Calculated properties

Compound & Space group & Functional & Result & experimental value \\
\hline
Cr3Si-type Nb$_{3}$Sb & - & r2SCAN meta-GGA & Poisson's ratio (Voigt–Reuss–Hill average) 0.294; polycrystalline P-wave velocity 5.716 km s⁻¹; v$_{t}$ (polycrystal) 3.086 km s⁻¹; Debye temperature (elastic) 388.4 K & Debye temperature 345 K (by calorimetry) \\
zinc oxide (ZnO) & F-43m & BLYP & Poisson's ratio (Voigt–Reuss–Hill average) 0.335; polycrystalline P-wave velocity 6.255 km s⁻¹; v$_{t}$ (polycrystal) 3.113 km s⁻¹; Debye temperature (elastic) 445.0 K & ZnO (P63mc): transverse speed of sound 2945 m/s, or 2.945 km/s (single crystal, thickness shear mode); ZnO (wurtzite, P63mc): Poisson's ratio 0.353 (single crystal, 298 K, Hill average from single-crystal constants, ultrasonic pulse), Debye temperature 416 K (calorimetric, low-temperature limit); ZnO (zincite, P63mc): longitudinal speed of sound 6.4 km/s \\
Ba & Im-3m & DFT (PBEsol) & Poisson's ratio (Voigt–Reuss–Hill average) 0.227 & Poisson's ratio 0.276 (bcc (A2)) \\
AlN & F-43m & PET-OMat-S (machine-learned potential) & Poisson's ratio (Voigt–Reuss–Hill average) 0.229; polycrystalline P-wave velocity 10.59 km s⁻¹; v$_{t}$ (polycrystal) 6.278 km s⁻¹; Debye temperature (elastic) 940.4 K & AlN (P63mc): Poisson's ratio 0.25 (ceramic, hot-pressed), longitudinal speed of sound 11 km/s, transverse speed of sound 6.27 km/s (typical polycrystalline ceramic, density 3.23 g/cm3); AlN (wurtzite, P63mc): Debye temperature 962 K (for T < 300 K) \\
δ-HfN & - & DFT (PBEsol) & Poisson's ratio (Voigt–Reuss–Hill average) 0.253; polycrystalline P-wave velocity 6.098 km s⁻¹; v$_{t}$ (polycrystal) 3.506 km s⁻¹; Debye temperature (elastic) 516.4 K & Poisson's ratio 0.25 (cubic), Debye temperature 421 K (B1, calorimetric, computed per mole of metal atoms only, low-temperature specific heat) \\
B2 RuAl & - & DFT (PBE) & Poisson's ratio (Voigt–Reuss–Hill average) 0.278; polycrystalline P-wave velocity 6.637 km s⁻¹; v$_{t}$ (polycrystal) 3.679 km s⁻¹; Debye temperature (elastic) 511.8 K & Poisson's ratio 0.28 (polycrystal, experimental column of Table 8) \\
Ge & - & GFN1-xTB (tight binding) & Poisson's ratio (Voigt–Reuss–Hill average) 0.294; polycrystalline P-wave velocity 4.791 km s⁻¹; v$_{t}$ (polycrystal) 2.587 km s⁻¹; Debye temperature (elastic) 296.4 K & Poisson's ratio 0.28, longitudinal speed of sound 5.41 km/s, transverse speed of sound 3.1 km/s (293 K), Debye temperature 374 K \\
Ca2Ti2MnO8 & C2/m & DFT (PBEsol) & Poisson's ratio (Voigt–Reuss–Hill average) 0.318; polycrystalline P-wave velocity 7.412 km s⁻¹; v$_{t}$ (polycrystal) 3.832 km s⁻¹; Debye temperature (elastic) 561.0 K & - \\